Simulation summary

When orthorhombic CsCeCdSe3 (Cmcm, No. 63) is calculated with SCAN, the cell volume per atom is 33.7 Å³ per atom. In the lab, it shows a volume of 32.91 Å³/atom (153 K, diffraction).

When hafnium indium carbide MAX phase is calculated with hybrid DFT (HSE06), the Debye temperature is 383 K. When it is measured, the Debye temperature is 330 K (211 MAX phase, calorimetric).

We ran MS2 on LiFePO4 (Pnma) and found that its cell volume per atom is 10.3 Å³ per atom. Measurements on LiFePO4 (Pnma) find a volume of 10.39 Å³/atom (293 K, diffraction).

We ran r2SCAN+rVV10 on tetragonal europium orthovanadate (I41/amd, No. 141) and found that its net spin moment is 1.00 μ_B/atom.

We ran revTPSS on Cr5Si3 (I4/mcm) and found that its spin moment per Cr atom is 0.30 μ_B and its spin moment per Si atom is 0.00 μ_B.

When cubic CsPbCl3 (Pm-3m) is calculated with DFT (PBEsol), the elastic tensor component C33 is 58.5 GPa, the elastic tensor component C44 is 4.8 GPa and the elastic tensor component C66 is 4.8 GPa. As measured, CsPbCl3 (Pm-3m) has a C44 of 5.04 GPa (by ultrasound).

We ran r2SCAN with independent particles and HSE06's gap, where absorption reaches 1 per μm on monoclinic Zn2MoO4(TeO3) (P21, No. 4) (using the r²SCAN-relaxed structure) and found that its theoretical E_g (optical) is 4.80 eV.

When vysotskite (palladium sulfide) (P42/m, No. 84) is calculated with optB88-vdW, the cell volume per atom is 17.8 Å³ per atom. Experiment gives PdS (P42/m) a volume of 17.07 Å³/atom (diffraction).